According to PBEsol, ordered Na0.5Li0.5NiO2 (P-1, No. 2) has a net spin moment of 0.2 μ_B/atom.

According to HSE06, Hf2GeN (P63/mmc, No. 194) has an E_f of -1.1 eV/atom.

According to PBEsol, NaHgSbTe4 (I-4) has a C44 of 2.49 GPa.

According to HSEsol, Ta2CrIr (P4/mmm) (at 4 GPa) has a mean atomic volume of 15 Å^3/atom.

According to HSE12, Ag2CdSiSSe3 (Cm, No. 8) (+2% biaxial strain in the (001) plane, other dimensions held) (remark: without LO-TO splitting) has a maximum zone-center phonon frequency (no LO-TO splitting) of 469 cm⁻¹.

According to MACE-MPA-0 (machine-learned potential), double perovskite Cs2AgInF6 (Fm-3m) has a mean atomic volume of 20 Å^3/atom.

According to r2SCAN, WTiNb2C4 (Pmm2) has a mean atomic volume of 11 Å^3/atom.

According to r2SCAN, LaRh2Zn3 (P6/mmm, No. 191) (+1% uniaxial strain along [1-100]) has a ⟨ε⊥⟩ of -0.347 %.

According to HSE06, ordered Sc0.6In0.2Al0.2N (R3m, No. 160) has a calculated minimum direct band gap of 2.848 eV.

At the r2SCAN level, ordered Mg0.5Zn0.5S (P-4m2, No. 115) shows a mean atomic volume of 21 Å^3/atom.

At the r2SCAN level, Fr2ScInI6 (Fm-3m, No. 225) (remark: doubtful) shows an electron band mass of 2.29 mₑ.

At the LDA level, ordered Ge0.25Si0.75 (P-4m2, No. 115) (+1.6% uniaxial strain along [100]) shows a mean atomic volume of 21 Å^3/atom.

At the LDA level, SrAuZn2Si (Fmm2, No. 42) shows a mean atomic volume of 19 Å^3/atom.

At the PBEsol on HSE06 bands+SOC level, ZnGeO3 (Amm2, No. 38) (+2% uniaxial strain along [010]) shows a direction-averaged μe at room temperature of 136.7 cm²/(V s), a longitudinal electron mobility (parallel to stress, 300 K) of 128.7 cm²/(V s) and an average μe perpendicular to the stress direction at room temperature of 140.6 cm²/(V s).

According to r2SCAN, Hf2MoIn (P4/mmm, No. 123) has an E_f of -0.3 eV/atom.

At the PBEsol level, Fr2CsBiH2F4 (I4/mmm, No. 139) shows an electron band mass of 1.06 mₑ.

At the PBEsol level, delafossite CuAlO2 (R-3m) (+2% biaxial strain in the (10-10) plane) shows a mean atomic volume of 10 Å^3/atom. In the lab, unstrained CuAlO2 (R-3m) shows a volume of 10.04 Å³/atom (diffraction).

According to rev-vdW-DF2, ordered NbAs0.125P0.875 (Cmm2, No. 35) has a density of states N(E) averaged over approximately EF ± 0.4 eV of 0.274 states/eV per atom.

According to PBEsol, ordered AgScS1.5Se0.5 (C2, No. 5) has an electron band mass of 0.84 mₑ.

At the r2SCAN level, CdIn2O4 (P-42m) shows a crystal density of 5.524 g cm⁻³, an average nearest-neighbor distance of 2.080 Å, a length of lattice vector a of 4.863 Å, a cell length c of 5.162 Å and a mean In-site bond distance (CN = 4) of 2.062 Å. Experiment gives CdIn2O4 (spinel, Fd-3m) a density of 6.92 g/cm³ (powder).

According to r2SCAN, Ca2ScNbO6 (Fm-3m, No. 225) has a mean atomic volume of 13 Å^3/atom.

According to PBEsol, CsBiF4 (P4/mmm) (remark: without LO-TO splitting) has a maximum zone-center phonon frequency (no LO-TO splitting) of 365 cm⁻¹.

According to HSE06, Ga2Al2BP5 (R3m) (+1% biaxial strain in the (10-10) plane) has a calculated band gap Eg of 1.6 eV.

At the SOGGA level, YTiInGa (F-43m, No. 216) (remark: not the ground state) shows a net spin moment of 0.2 μ_B/atom.

At the PBEsol level, Zr2Ta3Ir (R-3m, No. 166) shows a wavenumber of the lowest-lying optical phonon at the Brillouin zone centre (negative if imaginary) of 88.68 cm⁻¹, a ρph(300 K) in the ab plane of 22.66 μΩ cm, a ρph(300 K) along c of 16.92 μΩ cm, a total EPC strength λ of 0.229 and an electron mean free path λ (300 K) of 10.72 nm.

At the HSE06 level, CrAg8 (I4/mmm, No. 139) shows an E_f of 0.0 eV/atom.

According to MS0, CrPt4 (I4/m, No. 87) (remark: not the ground state) has a density of states N(E) averaged over approximately EF ± 0.2 eV of 1.245 states/eV per atom, a spin polarisation in the vicinity of the Fermi level of 20.80 % and a highest spin moment of any atom of 2.843 μB.

At the r2SCAN+D3(BJ) level, VMoNbS6 (Cm, No. 8) (-1% biaxial strain in the (001) plane) shows a d_max from Nb to its first coordination shell of 2.445 Å and an ε⊥ (normal to the (001) plane) of 0.397 %.

At the PBEsol level, V5Al (Cmmm) (at 15 GPa) shows a density of states N(E) averaged over approximately EF ± 0.2 eV of 0.963 states/eV per atom.

According to HSE06, V5Ni (Cmmm, No. 65) has a wavenumber of the lowest-lying optical phonon at the Brillouin zone centre (negative if imaginary) of 126.8 cm⁻¹.

At the PET-OMat-S (machine-learned potential) level, ordered ZrPtGe0.5Si0.5 (R3m, No. 160) shows an E_f of -1.0 eV/atom.

At the PBEsol level, stannite Ag2CoSnS4 (-0.8% biaxial strain in the (100) plane) shows a mean atomic volume of 21 Å^3/atom.